First-principles data

LDA run on RbF (space group Fm-3m) finished: atomic volume = 20.4 Å³ per atom; vs measured: volume = 22.43 Å³/atom (diffraction)
PBEsol run on Mg2AsCl (space group R3m, #160), +3% biaxial strain in the (0001) plane finished: atomic volume = 26.2 Å³ per atom
r2SCAN+D3(BJ) run on Nb3TaS7Te (space group Cm, #8) finished: atomic volume = 20.5 Å³ per atom
EAM (force field) run on Cu2Pt7Co3Fe2 (space group P4mm, #99) finished: atomic volume = 12.9 Å³ per atom
LDA run on AlInSc3N5 (space group R3m, #160) finished: atomic volume = 10.6 Å³ per atom
WC run on Ag2S (space group Pn-3m, #224) finished: atomic volume = 25.8 Å³ per atom; vs measured: Ag2S (P21/c): volume = 17.97 Å³/atom (diffraction)
LAK run on CuAgLi (space group Imma, #74) finished: atomic volume = 17.6 Å³ per atom
PET-MAD-S 1.6 (machine-learned potential) run on Sn2Ge3Se4Te (space group I4mm) finished: atomic volume = 25.8 Å³ per atom
r2SCAN+rVV10 run on MoTeSe (space group R3m, #160), +2% biaxial strain in the (0001) plane finished: atomic volume = 23.7 Å³ per atom
MACE-MPA-0 (machine-learned potential) run on α-TiO (space group C2/m) finished: atomic volume = 10.9 Å³ per atom; vs measured: volume = 10.80 Å³/atom (diffraction)
LDA run on In2Ag2PF (space group P4mm, #99), at 10 GPa finished: atomic volume = 16.4 Å³ per atom
PBE run on TiCoAl2 (space group R3m) finished: atomic volume = 14.9 Å³ per atom
PBE run on layered perovskite Sr2RuO4 (space group I4/mmm) finished: atomic volume = 13.9 Å³ per atom; vs measured: volume = 13.56 Å³/atom (diffraction)
revPBE run on CuLaPCl (space group R3m, #160) finished: atomic volume = 33.5 Å³ per atom
PBE run on β-ZnNi (space group Pm-3m, #221) finished: atomic volume = 12.1 Å³ per atom; vs measured: volume = 12.30 Å³/atom (diffraction)
PET-OMat-S+D3(BJ) (machine-learned potential) run on Ba3SSe2 (space group P-6m2) finished: atomic volume = 34.9 Å³ per atom
PET-OMat-S (machine-learned potential) run on NdMg (space group P4/mmm, #123), -2% biaxial strain in the (001) plane finished: atomic volume = 29.1 Å³ per atom; vs measured: unstrained NdMg (Pm-3m): volume = 29.23 Å³/atom (diffraction)
PET-OMat-S (machine-learned potential) run on PbInCo3S2 (space group R-3m, #166), -1.5% biaxial strain in the (0001) plane finished: atomic volume = 16.1 Å³ per atom
SevenNet-l3i5 (machine-learned potential) run on Al3Ga3P4As2 (space group Pmm2, #25) finished: atomic volume = 21.7 Å³ per atom
GFN1-xTB (tight binding) run on MoSSe (space group P63mc, #186), +0.8% uniaxial strain along [1-100] (remark: doubtful: it relaxed to a cell whose proportions differ from the given one's by over 8%) finished: atomic volume = 19.0 Å³ per atom
LDA run on SnSi3C4 (space group P3m1) finished: atomic volume = 11.4 Å³ per atom
PBE run on Sc4GeAlC2 (space group P-6m2, #187) finished: atomic volume = 17.3 Å³ per atom
LDA run on PtSnS2Se2 (space group P3m1, #156) finished: atomic volume = 20.4 Å³ per atom
PET-OMAD-S (machine-learned potential) run on NaGe3 (space group Pm-3m, #221) finished: atomic volume = 18.7 Å³ per atom
r2SCAN run on Na5H7Se4O18 (space group P-1, #2), -1.2% biaxial strain in the (010) plane finished: atomic volume = 11.5 Å³ per atom; vs measured: unstrained Na5H7Se4O18 (P-1): volume = 11.94 Å³/atom (diffraction)
PBE run on Cr3SnO8 (space group Pmmm) finished: atomic volume = 10.4 Å³ per atom
PBEsol run on CuAu2LiSe2 (space group P-6m2, #187) finished: atomic volume = 16.4 Å³ per atom
optB88-vdW run on Pt2BeGa (space group Fm-3m) finished: atomic volume = 13.9 Å³ per atom
SevenNet-l3i5 (machine-learned potential) run on In4SbBi3 (space group Amm2), -0.8% uniaxial strain along [010] finished: atomic volume = 31.0 Å³ per atom
SevenNet-0 (machine-learned potential) run on LaKO2 (space group P63/mmc), at 0.5 GPa finished: atomic volume = 22.2 Å³ per atom; vs measured: LaKO2 (R-3m) at ambient pressure: volume = 18.49 Å³/atom (diffraction)
PBE+D3(BJ) run on beta-tin Si finished: atomic volume = 14.6 Å³ per atom; vs measured: Si (Fd-3m): volume = 20.02 Å³/atom (300 K, diffraction)
r2SCAN run on NbAg (space group P4/nmm), +1% biaxial strain in the (001) plane finished: atomic volume = 18.1 Å³ per atom